DFT results

At the MACE-MPA-0 (machine-learned potential) level, Ni [Fm-3m] (+1.6% uniaxial strain along [001]) shows a cell volume per atom of 11.0 A^3/atom. In experiments on unstrained Ni (Fm-3m), the volume is 10.94 Å³/atom (diffraction).
At the PBE level, LaNiGa₂ [Cmmm] shows a cell volume per atom of 20.1 A^3/atom.